formula  space group  system  expt.  functional  remark  result
pyrite-type platinum diantimonide  No. 205  -  band gap 0.1 eV (pyrite, indirect, optical absorption)  HSE06  -  calculated band gap E_g 0.07 eV
rhombohedral Bi3S4  No. 166  -  -  r²SCAN+D4  -  density 6.79 g/cc; decomposition energy (negative if stable) 115 meV/atom; DOS(E_F) 0.32 per eV per atom
MgTi3Ni4  R-3m  (0001) surface  -  RPBE  -  ΔE_ads of undissociated N2 at the RPBE level -1.43 eV
monoclinic Cu2CdSiSeS3  No. 8  -  -  HSE06  -  calculated direct gap E_g^dir 2.11 eV; bandgap calculated with spin–orbit coupling (SOC) 2.09 eV
orthorhombic HoTe3 (holmium tritelluride)  No. 63  (010) slab  -  r²SCAN+rVV10  -  work function 4.95 eV
Cd2Si2AsP3  C2  -  -  r2SCAN  -  density 4.27 g/cc; decomposition energy (negative if stable) 3 meV/atom; cohesive energy E_c 3.33 eV/atom
tetragonal Pt2CuIn  No. 123  -  -  r2SCAN  -  G 68 GPa; elastic modulus (E) 182 GPa
MnP-type PdSi  Pnma  (013) surface  -  r2SCAN  -  surface energy σ 1.28 J/m2
SrRhBi2  P4/nmm  (201) surface  -  r²SCAN+rVV10  -  work function 3.79 eV
orthorhombic Lu7Ni2Te2  No. 44  -  -  PBEsol  -  G 37 GPa; elastic modulus (E) 94 GPa
A-type dysprosium sesquioxide  -  -  Dy2O3 (Ia-3): volume 15.01 Å³/atom (diffraction)  r2SCAN  -  volume per atom 13.5 Å³ per atom
orthorhombic ordered Sb2Se1.5S1.5  No. 26  -  -  r²SCAN+rVV10, for its lowest face  -  surface energy 0.23 J/m2
trigonal CaIr2P2  No. 154  -  -  HSE06  -  calculated direct gap E_g^dir 0.75 eV; bandgap calculated with spin–orbit coupling (SOC) 0.59 eV
monoclinic Ba5Co4MnO14  No. 4  (001) slab  -  r²SCAN+U  -  surface energy σ 0.80 J/m2
orthorhombic NbAu  No. 67  (001) slab  -  r2SCAN  -  work function 4.28 eV
KZnBi  P-6m2  -  -  r²SCAN+rVV10  -  formation energy per atom -0.35 eV/atom
orthorhombic Nb3C  No. 59  (010) slab  -  r2SCAN  on (010), with the saddle 0.98 eV below the gas  r2SCAN activation energy for H2O dissociation from the gas phase 0.00 eV
AgZn2AlTe4  I-42m  neutral Ag vacancy, Ag-rich  -  r²SCAN+rVV10  -  defect formation energy 0.70 eV
tetragonal strontium molybdate(VI)  -  -  -  HSE06  -  calculated band gap E_g 5.23 eV
monoclinic Sc4V23FeGe24  No. 5  (001) slab  -  r2SCAN  -  surface energy σ 1.81 J/m2
monoclinic BiNb3O9  No. 11  -  -  r²SCANh  -  formation energy per atom -2.61 eV/atom
tetragonal BaCu6P2  No. 123  -  -  r2SCAN  -  G 33 GPa; elastic modulus (E) 87 GPa
Y2Mn2O7  Fd-3m  -  highest zone-centre phonon 591 cm⁻¹ (powder, Raman)  r2SCAN  without LO-TO splitting  highest-frequency Γ mode without LO–TO splitting 712 cm-1
tetragonal Ca2Ge7O16  No. 117  -  -  r2SCAN  -  self-trapped hole level depth 2.43 eV; self-trapping energy for holes 0.884 eV
CsMo2TcS3  P21/m  -  -  r2SCAN  -  site magnetic moment (max.) 0.24 μB; magnetisation μ_0M 0.00 T; absolute value of the spin polarization at E_F 0.00 %; ferromagnetic stabilization energy relative to the lowest competing magnetic order -5 meV per magnetic atom
orthorhombic BaCaSi  No. 62  -  -  r²SCAN+rVV10  -  density 3.49 g/cc; decomposition energy (negative if stable) -39 meV/atom; cohesive energy E_c 3.64 eV/atom
CuMoO4-III  P-1  (001) surface  -  r²SCAN+U  -  surface energy σ 0.39 J/m2
triclinic Bi17W3O34  No. 1  -  -  r2SCAN  -  formation energy per atom -1.50 eV/atom
orthorhombic CePt2Au3  No. 44  (211) slab  -  r2SCAN  -  surface energy σ 1.29 J/m2
triclinic Mg7GaV8O16  No. 2  -  -  HSE06  -  calculated band gap E_g 0.81 eV
monoclinic Y8Si6BPO28  No. 8  non-spin-polarized  -  r²SCAN0  -  density 4.10 g/cc
monoclinic MgBe2Te3  No. 9  (101) slab  -  HSE06, as a correction to r²SCAN+rVV10  -  ionization potential from the HSE06 hybrid functional 5.78 eV; HSE06 electron affinity of the most stable surface 3.02 eV